Formula, Symmetry, System, Method, Remark, Result, measured
La3Pt2CuIn3, P-62m, -, r2SCAN, -, lattice constant a 7.739 Å; lattice constant c 4.128 Å; density 9.422 g/cm³; mean distance to the nearest neighbour 2.935 Å; shortest distance from In to its first shell of neighbours 2.769 Å; longest distance from In to its first shell of neighbours 3.493 Å, -
PbFBr, Cmcm, -, LDA, -, calculated band gap 2.77 eV, -
HfW3C2N2, C2/m, -, PBEsol, -, volume 10.6 Å³/atom, -
La6C2InSb, Fm-3m, -, LAK, doubtful: it includes the strain energy of another functional's geometry, formation energy -0.60 eV/atom, -
Ti2TaCu6, P6/mmm, at 3 gigapascals, r2SCAN, -, volume 13.0 Å³/atom, -
TiNbRu2Co2, Imm2, -, r²SCAN+rVV10, -, density of states within about 0.2 eV of the Fermi level 1.161 states/eV per atom, -
InGa2Te3, C2/m, -, PET-OMAD-S+D3(BJ) (machine-learned potential), -, volume 29.0 Å³/atom, -
XeF2 (xenon(II) fluoride), I4/mmm, at 8 gigapascals, MACE-MPA-0+D3(BJ) (machine-learned potential), without LO-TO splitting, highest zone-center phonon 486 cm-1, -
PtZrSe3Te, Pm, under uniaxial strain of -0.75% in the [001] direction, rev-vdW-DF2, -, "density of states within about 0.2 eV of the Fermi level 0.215 states/eV per atom; energy relative to the unstrained cell 0.343 meV/atom; uniaxial stress, positive in tension -0.596 GPa", -
W7Co6, R-3m, -1.2% biaxial strain in the (10-10) plane, r2SCAN, -, "density of states within about 0.4 eV of the Fermi level 0.792 states/eV per atom; energy relative to the unstrained cell 5.259 meV/atom; mean in-plane stress, positive in tension -6.269 GPa", -
CrB-type manganese monoboride, -, -, r2SCAN, -, magnetic moment 1.01 μB/atom, "saturation moment per atom = 0.77 μB (10 K, vibrating-sample magnetometry)"
MoNiCuAl, P4mm, "(100) plane strained biaxially by +2%, remaining dimensions unchanged", PBEsol, doubtful, energy relative to the unstrained cell 12.24 meV/atom, -